DFT results

Calculations on HfSTe (space group P$\bar{3}$m1) with r²SCAN yield a density of states within about 0.2 eV of the Fermi level of 0.247 states/eV per atom.
With PBEsol, we obtain for NbRu2Al (space group P4/mmm) (+1.2% uniaxial strain along [100]) a density of states within about 0.2 eV of the Fermi level of 0.310 states/eV per atom.
Calculations on Ni4Si3Ge (space group Pm) (-2.25% biaxial strain in the (010) plane) with RPBE yield a density of states within about 0.2 eV of the Fermi level of 0.266 states/eV per atom.
With PBEsol, we obtain for Ni$_{2}$GaAs (space group Pmc2$_{1}$) (biaxial ε$_{∥}$ = +1%, (001) plane) a density of states within about 0.2 eV of the Fermi level of 0.363 states/eV per atom, an energy relative to the unstrained cell of 1.164 meV/atom and a mean in-plane stress, positive in tension of 1.457 GPa.
With MS2, we obtain for RuNiGe2 (space group P4/mmm) (-1.5% biaxial strain in the (001) plane) a density of states within about 0.2 eV of the Fermi level of 0.420 states/eV per atom.
With PBEsol, we obtain for FePdNi$_{6}$ (space group P4/mmm) a density of states within about 0.2 eV of the Fermi level of 1.154 states/eV per atom, a spin polarisation near the Fermi level of -66.16 % and a largest spin moment on one atom of 2.777 μB.
With r²SCAN, we obtain for TaWC$_{2}$ (space group P4/mmm) (biaxial ε$_{∥}$ = +3.6%, (100) plane) a density of states within about 0.2 eV of the Fermi level of 0.435 states/eV per atom, a mean Fermi velocity of 7.632 10⁵ m/s and a mean in-plane stress, positive in tension of 21.80 GPa.
Calculations on TaNbCo$_{6}$ (space group P4/mmm) (+1.6% [001] uniaxial strain) with PW91 yield a density of states within about 0.2 eV of the Fermi level of 1.074 states/eV per atom.
Calculations on TaVS$_{5}$ (space group I4mm) with SCAN yield a density of states within about 0.2 eV of the Fermi level of 0.537 states/eV per atom.
With PBEsol, we obtain for Pt$_{2}$Al$_{3}$ (space group P$\bar{3}$m1) (biaxial ε$_{∥}$ = -1.6%, (0001) plane) a density of states within about 0.2 eV of the Fermi level of 0.169 states/eV per atom, an energy relative to the unstrained cell of 7.687 meV/atom and a mean in-plane stress, positive in tension of -4.728 GPa.
Calculations on VAu$_{4}$ (space group I4/m) (biaxial ε$_{∥}$ = -1.2%, (110) plane) with LDA yield a density of states within about 0.2 eV of the Fermi level of 0.950 states/eV per atom, a spin polarisation near the Fermi level of 75.63 %, a largest spin moment on one atom of 1.712 μB, an energy relative to the unstrained cell of 2.626 meV/atom and a mean in-plane stress, positive in tension of -2.208 GPa. Experimentally, unstrained VAu4 (I4/m) has an ordered moment of 1 μB (for V, pulsed-field magnetization).
With WC, we obtain for PtCoB2 (space group Pmn21) (on the lattice of FeCoB2) a density of states within about 0.2 eV of the Fermi level of 0.533 states/eV per atom.
With LDA, we obtain for NbTeF2 (space group P4/mmm) (+2.4% biaxial strain in the (001) plane) a density of states within about 0.2 eV of the Fermi level of 0.566 states/eV per atom, a mean Fermi velocity of 4.647 10⁵ m/s, an energy relative to the unstrained cell of 17.70 meV/atom and a mean in-plane stress, positive in tension of 5.454 GPa.
With LDA, we obtain for RuCuGa$_{6}$ (space group P$\bar{6}$m2) (remark: doubtful) a density of states within about 0.2 eV of the Fermi level of 0.407 states/eV per atom.
Calculations on C15 Au$_{2}$Bi (at a pressure of 0.5 GPa) with LDA yield a density of states within about 0.2 eV of the Fermi level of 0.227 states/eV per atom.
Calculations on TaRu$_{2}$N$_{3}$ (space group P$\bar{3}$m1) (at a pressure of 9 GPa) with r²SCAN (remark: doubtful) yield a density of states within about 0.2 eV of the Fermi level of 0.216 states/eV per atom.